Simulation summary

Q: What does r2SCAN meta-GGA give for the (101) surface of tetragonal TiNb4Ge3 (I4/mcm) (11.2 Å film)?
A: The average nearest-neighbor distance ⟨d_NN⟩ is 2.632 angstrom, the slab thickness between the outermost nuclei is 9.749 angstrom and the min. internuclear distance is 2.574 angstrom.

Q: What does BEEF-vdW give for paramelaconite (Cu4O3)?
A: The electronic density of states near the Fermi level (within about 0.4 eV) is 0.416 states/eV per atom, the spin polarization near the Fermi level is 9.64 % and the highest spin magnetic moment among all atomic sites is 0.305 μB.
When it is measured, the ordered moment is 0.46 μB (single crystal, for Cu, single-crystal neutron diffraction).

Q: What does BEEF-vdW give for monoclinic hafnium tritelluride (HfTe3) (P21/m)?
A: The cell volume per atom is 30.5 Å³/atom.

Q: What does SCAN give for Pd_Na in rhombohedral NaAlPb2O6 (R3) (1 in 4) (remark: doubtful: it includes the strain energy of another functional's geometry)?
A: The substitution energy E_sub is 3.08 eV.

Task: estimate the HSE06 hybrid DFT result for rhombohedral PdZnF6 (R-3).
Answer: cell volume per atom 12.7 Å³/atom
As measured, it has a volume of 12.10 Å³/atom (diffraction).

Q: What does HSE06 hybrid DFT give for the (10-10) surface of trigonal CoPd (P-3m1) (9.1 Å film)?
A: The magnetic moment is 1.17 μB per atom.

Task: estimate the PET-OMat-S (machine-learned potential) result for the (010) surface of orthorhombic CrGa2Sb2 (Ibam) (17.5 Å film).
Answer: γ_surf 0.23 J/m^2

Q: What does r2SCAN meta-GGA give for the (110) surface of tetragonal Ba5AuAg4 (P4/mmm) (5.6 Å film)?
A: The WF is 2.14 eV.

Task: estimate the r2SCAN+D3(BJ) result for the (11-20) surface of trigonal Mg2PbS3 (P-3m1) (5.7 Å film).
Answer: valence band maximum below the vacuum level 4.60 eV

Q: What does rVV10 give for monoclinic ZrNbTe4 (C2/m)?
A: The minimum optical phonon frequency ω_min at the Γ point (imaginary modes negative) is 72.31 cm⁻¹.

Task: estimate the DFT (PBEsol) result for the (11-20) surface of rhombohedral MgLaPdAg (R3m) (4.6 Å film).
Answer: calculated E_g 0.00 eV

Task: estimate the DFT (PBEsol) result for neutral P_As in tetragonal Ga3PAsSb (P-4m2) (24-atom cell, from the pure elements).
Answer: ΔE_f -0.10 eV